Computed values

1. Heusler Rh2CuSn (Fm-3m, cubic): HSEsol lattice constant a 6.089 Å; vs observed: a = 6.146 Å (L21 Heusler, powder, 298 K)
2. orthorhombic RbPSe6 (Pca2_1, orthorhombic): PBE lattice constant a 12.437 Å, lattice constant b 7.069 Å; vs observed: a = 11.776, b = 6.858, c = 11.46 Å (293 K, diffraction, on the paper's own axes)
3. cubic Co3O4 (Fd-3m, cubic): optB88-vdW lattice constant a 8.087 Å; vs observed: a = 8.126 Å (spinel)
4. monoclinic AlCl3 (C2/m, monoclinic): BLYP (remark: it relaxed far from the starting structure) lattice constant a 6.135 Å, lattice constant b 10.626 Å, lattice constant c 10.768 Å, cell angle β 100.95 degrees; vs observed: a = 5.914, b = 10.234, c = 6.148 Å (diffraction structure refinement, on the paper's own axes)
5. As2O5 (P212121): HSE06 lattice constant a 4.635 Å, lattice constant b 8.592 Å, lattice constant c 8.616 Å; vs observed: a = 4.626, b = 8.449, c = 8.646 Å (diffraction, on the paper's own axes)
6. ScSI (Pmmn): revTPSS lattice constant a 3.901 Å, lattice constant b 5.099 Å, lattice constant c 11.040 Å
7. ScNi2 (Fd-3m): r2SCANh lattice constant a 6.842 Å; vs observed: a = 6.926 Å (diffraction)
8. stannite Cu2ZnGeSe4 (I-42m): BEEF-vdW lattice constant a 5.700 Å, lattice constant c 11.442 Å; vs observed: a = 5.61, c = 11.046 Å (diffraction)
9. hexagonal Pr3Ga3Ge2O10S3 (P-62c, hexagonal): r2SCAN+D4 lattice constant a 10.068 Å, lattice constant c 7.394 Å
10. α-quartz-type GaAsO4 (P3_121, trigonal): r2SCAN+D3 lattice constant a 4.951 Å, lattice constant c 11.398 Å; vs observed: a = 4.997, c = 11.386 Å (experimental value quoted from Cambon et al.)
11. monoclinic RbPb2Cl5 (P2_1/c, monoclinic): r2SCAN0 lattice constant a 8.996 Å, lattice constant b 8.062 Å, lattice constant c 12.600 Å, cell angle β 90.18 degrees
12. orthorhombic ErFeO3 (Pnma, orthorhombic): r2SCAN0 lattice constant a 5.536 Å, lattice constant b 7.540 Å, lattice constant c 5.206 Å; vs observed: a = 5.593, b = 7.602, c = 5.269 Å (295 K, powder XRD, on the paper's own axes)